DFT results

monoclinic C8H10N2 in P21/c, no. 14, at 6 GPa; optB88-vdW; me* 1.39 mₑ
orthorhombic CuAg2PS4 in Aem2, no. 39; PBEsol; total-energy difference E − E(ordered I-4) 1.698 meV/atom; directional harmonic mean hole mass ⟨1/mh*⟩⁻¹ 0.853 mₑ
orthorhombic AgC2N3 in Pnma, no. 62; SevenNet-l3i5 (machine-learned potential) (remark: doubtful: it relaxed to a cell whose proportions differ from the given one's by over 8%); mean atomic volume 18.1 A^3/atom [lab value: volume 14.53 Å³/atom (diffraction)]
tetragonal NiPt4Fe5 in P4/mmm, no. 123, -1.5% uniaxial strain along [001]; PBEsol; average transverse strain 0.476 %
trigonal PbIrBaO6 in P312, no. 149; TM; mean atomic volume 16.6 A^3/atom
monoclinic Fe2Ba2NaN3 in C2/c, no. 15; r²SCAN; maximum spin magnetic moment on a single atom 2.748 μB
tetragonal MoNb4Ge3 in I4/mcm, no. 140; PET-MAD-S 1.6 (machine-learned potential); elastic stiffness coefficient c44 74.03 GPa; isotropic Poisson ratio (VRH) 0.271; longitudinal wave speed cL in a polycrystal 5.858 km/s; speed of sound (shear waves, polycrystal) 3.285 km/s; Debye temperature derived from elastic moduli 428.9 K
tetragonal RuTi8 in I4/mmm, no. 139, at 12 GPa; r²SCAN; cell parameter a 9.565 Å; c 2.993 Å; ρ 5.870 g/cm^3; average nearest-neighbor distance 2.648 Å; average distance from the Ru site to its 14 nearest neighbors 2.840 Å